Calculations on In<sub>2</sub>LiPd [Fm-3m, #225] with vdW-DF yield an elastic tensor component C<sub>44</sub> of 33.68 GPa, a ν<sub>H</sub> of 0.345, a polycrystalline longitudinal sound velocity of 3.260 km/s, a transverse sound velocity v<sub>t</sub> of the polycrystalline aggregate of 1.584 km/s and a Debye characteristic temperature from elastic data of 195.7 K.

Calculations on Cs<sub>2</sub>F<sub>6</sub>InRb [Fm-3m, #225] with PBE0 yield a computed band gap of 8.33 eV.

Calculations on Cd6SeS2Te3 [P31m] with Stillinger-Weber (force field) yield a volume per atom of 29.7 A^3/atom.

Calculations on CoH3 [R-3c] with GGA-PBE yield a density of 4.672 g/cm^3, a mean nearest-neighbour distance of 1.584 Å, a lattice constant a of 3.905 Å, a cell parameter along the c axis of 10.00 Å and an average distance from the Co site to its 6 nearest neighbors of 1.584 Å.

Calculations on B<sub>4</sub>ReTc [C2/m, #12] with MACE-MPA-0 (machine-learned potential) (remark: without LO-TO splitting) yield a top zone-centre optical mode of 662 1/cm.

Calculations on Al<sub>4</sub>BInN<sub>6</sub> [P3m1, #156] with HSE06@PBE yield a computed band gap of 2.62 eV.

Calculations on HgMgTe<sub>3</sub>Zn [P3m1, #156] (P3m1 order with 33% unlike pairs) with SevenNet-0 (machine-learned potential) yield a volume per atom of 33.5 A^3/atom.

Calculations on InPdY [F-43m, #216] with r²SCAN yield a B<sub>0</sub> of 81 GPa.

With GW (G0W0@LDA), we obtain for NaCl-type BaS a computed band gap of 3.57 eV. When it is measured, the band gap is 4.0 eV.

Calculations on delta1-MoN (+2% uniaxial strain along [1-100]) with GGA-PBEsol yield a volume per atom of 10.0 A^3/atom. Measurements on unstrained MoN (P63mc) find a volume of 10.01 Å³/atom (diffraction).

Calculations on Dion–Jacobson layered perovskite CsLaNb<sub>2</sub>O<sub>7</sub> (-1% uniaxial strain along [100]) with HSE06@PBE yield a computed band gap of 3.49 eV.

With r²SCAN, we obtain for a 2D sheet of S<sub>2</sub>Se<sub>2</sub>SiSn (remark: doubtful) an IP of 6.30 eV.

Calculations on Ge<sub>2</sub>Th<sub>3</sub> [P4/mbm, #127] (-2.25% biaxial strain in the (001) plane, other dimensions held) with PET-OMat-S (machine-learned potential) yield a lowest zone-center optical phonon frequency (negative if imaginary) of 61.32 1/cm.

Calculations on CoHfSi<sub>2</sub> [Pmmm, #47] with GGA-PBEsol (remark: without LO-TO splitting) yield a top zone-centre optical mode of 369 1/cm.

Calculations on diamond cubic Si [Fd-3m] with AM05 yield a volume per atom of 20.2 A^3/atom. In the lab, Si (Fd-3m) shows a volume of 20.02 Å³/atom (diffraction).

With GGA-PBEsol, we obtain for As<sub>4</sub>CaLaPd<sub>4</sub> [C2/m, #12] (on the lattice of SrLaPd4As4) a near-Fermi-level density of states (DOS, window half-width ≈ 0.2 eV) of 0.391 states/eV per atom.